Computed values

* CaMgAu$_2$(11-20) surface (space group R-3m, #166), 9.3 Å film: LDA work function 3.9 eV
* LiBa2Sr2Bi3O12 (space group Fmmm): MACE-MPA-0+D3(BJ) (machine-learned potential) volume 15 Å³/atom
* eta-AuSn$_4$(010) surface (space group Ccce, #68), 5.9 Å film: HSEsol computed band gap 0.0 eV
* Zn4Sn3SiP8 (space group C2): r²SCAN mean distance from Zn to its 4 nearest neighbours 2.380 Å
* CoCuAl$_2$ (space group Fm-3m, #225), neutral Co vacancy, 32-atom cell, from the pure elements: BEEF-vdW (remark: doubtful: it includes the strain energy of another functional's geometry) formation energy 0.9 eV
* Sr$_2$Ag$_2$TeSBr$_2$ (space group Imma, #74): PBEsol volume 26 Å³/atom
* ErTiGe, (001) film, about 8 Å thick, with La for the outermost Er: PBEsol net magnetic moment 0.1 μB/atom
* WTiSn$_2$S$_8$ (space group C2/m, #12), neutral interstitial H, 24-atom cell, from the pure elements: r²SCAN formation energy 2.6 eV
* La$_2$MoO$_6$ (space group P2$_1$/c, #14), neutral Mo vacancy, 36-atom cell: HSE06 computed widest gap near the Fermi level 2.141 eV, computed gap between filled and empty levels 2.141 eV, net spin moment of the cell 6 μB, largest spin moment on one atom 0.938 μB; vs experiment: undoped La2MoO6 (I-42m): band gap = 3.65 eV (powder, absorption edge from reflection spectrum)
* Y2Mo2Ge2C (space group C2/m), (100) surface, 9.2 Å film: PBEsol density of states within about 0.2 eV of the Fermi level 0.559 states/eV per atom
* BaHf$_3$N$_4$ (space group P6$_3$/mmc, #194), substitutional Bi on the Hf site (site 2 of 2), 1 in 18: HSE06 substitution energy 6.6 eV
* LaPdGeN (space group P4/nmm): PBEsol volume 17 Å³/atom
* Y7Ni2Se2 (space group Imm2): r²SCAN density 5.486 g/cm³, mean distance to the nearest neighbour 2.859 Å, lattice constant a 3.820 Å, lattice constant b 15.16 Å, lattice constant c 9.380 Å, mean distance from Se to its 7 nearest neighbours 3.037 Å
* Mn$_2$Ge(10-10) surface (space group P-62m, #189), 11.1 Å film: PBEsol net magnetic moment 1.9 μB/atom
* famatinite-type In$_{0.25}$Ga$_{0.75}$P (space group I-42m, #121), neutral In vacancy, 32-atom cell, from the pure elements: PBEsol+D3 (remark: doubtful: it includes the strain energy of another functional's geometry) formation energy 4.2 eV
* GeO, substitutional As on the O site in a sheet, 25% As: HSE06 (remark: doubtful) work function 4.3 eV
* PbGeI$_4$ (space group C2/m, #12), substitutional Al on the Pb site, 16.7% Al: LDA net spin moment of the cell 1 μB, largest spin moment on one atom 0.506 μB
* Al$_2$SiS (space group I-42d, #122): PET-OMat-S (machine-learned potential) volume 22 Å³/atom
* Ta2CS2, Nb substituting for Ta in a sheet, 1 in 14: N12 density of states within about 0.4 eV of the Fermi level 0.275 states/eV per atom
* MgZnPt3Si (space group R3m): HSE06 (remark: doubtful: it includes the strain energy of another functional's geometry) energy of mixing from Mg2Pt3Si and Zn2Pt3Si in the R-3m structure -11.94 meV/atom
* LaPd$_2$Sn$_2$(010) surface (space group C2/m, #12), 13.6 Å film: r2SCAN+SOC work function 4.0 eV
* Co$_4$Pt$_4$Ni(100) surface (space group I4/mmm, #139), 7.9 Å film: GAM density of states within about 0.2 eV of the Fermi level 1.183 states/eV per atom, spin polarisation near the Fermi level -77.33 %, largest spin moment on one atom 2.091 μB
* TiPt$_4$Se$_5$Te$_5$ (space group P3m1, #156): HSE06+D3(BJ) largest spin moment on one atom 0.141 μB
* Hf4MoGe3 (space group I4/mcm), (100) surface, 10.4 Å film: PBEsol surface energy 2.2 J/m2